Calculated properties

crystal	space group	case	theory	remark	result	expt.
ZnBe3SeTe3	Pm	+2% biaxial strain in the (100) plane	PET-OMAD-S (machine-learned potential)	-	energy difference ΔE with respect to the unstrained lattice 6.857 meV/atom; mean in-plane stress (negative in compression) 2.433 GPa	-
Sr2KSbO	P4/mmm	-	DFT-HSE06	-	formation enthalpy -1.6 eV atom⁻¹	-
V2CaO6	C2/m	-1.5% biaxial strain in the (001) plane	DFT-r2SCAN	without LO-TO splitting	highest optical phonon frequency at Γ 1003 1/cm	unstrained V2CaO6 (C2/m): highest zone-centre phonon = 958 cm⁻¹ (powder, Raman spectroscopy)
ordered ZrSe0.75S0.25	I4mm	-	RPA@r2SCAN	-	energy relative to the composition-weighted average of ZrS and ZrSe in their P4/nmm forms 22.28 meV/atom	-